Simulation summary

germania (P6$_{3}$/mmc, hexagonal) by DFT-PBEsol (remark: doubtful) → mean NN distance 1.719 Å, a-axis lattice constant 5.614 Å, cell length c 9.164 Å, mean nearest-neighbour (NN) distance of germanium for a coordination number of 4 1.719 Å
Cu$_{2}$NiCo (Pmm2, orthorhombic) by EAM (force field) → V/N 11 Å³/atom
LiGaTe2 (P-4m2) by optB88-vdW → V/N 30 Å³/atom
InScYN$_{3}$, slab cut parallel to the (010) plane, about 7 Å thick (on the ordered crystal's own axes), with Lu for the outermost Y by hybrid DFT (HSE06) → valence band maximum below the vacuum level 4.6 eV
PtPdSTe (R3m, rhombohedral), 2D sheet, 3 layers by DFT (LDA) (remark: doubtful) → work function 5.8 eV
gallium phosphide, (110) face, 9.6 Å film by LAK → conduction band minimum below the vacuum level 4.1 eV [experiment: electron affinity = 3.74 eV ((110) face, photoemission ionisation energy less the band gap)]
wakefieldite (yttrium orthovanadate), (110) face, 7.5 Å film by DFT-PBEsol → valence band maximum below the vacuum level 7.5 eV
TiPBr (Pmmn, orthorhombic), 2D sheet, 2 layers by DFT (LDA) → work function 5.6 eV
Fe$_{2}$SrP$_{4}$O$_{14}$ (P$\bar{1}$, triclinic) by r2SCAN+rVV10 (remark: not the ground state) → maximum local spin moment 3.989 μB
monoclinic HfO2 (P21/c), (001) surface, 13.2 Å film by DFT-PBE → mean NN distance 2.029 Å, slab thickness d between the centres of the outermost atoms 12.70 Å, shortest interatomic distance 1.972 Å
Sn$_{2}$Ni$_{3}$Sb$_{2}$ (C2/m, monoclinic) by DFT (LDA) → DOS near E$_{F}$ (about ±0.2 eV) 0.403 states/eV per atom
WS2, sheet by DFT (r2SCAN) → highest Γ-point phonon frequency of the simulation cell 436.3 1/cm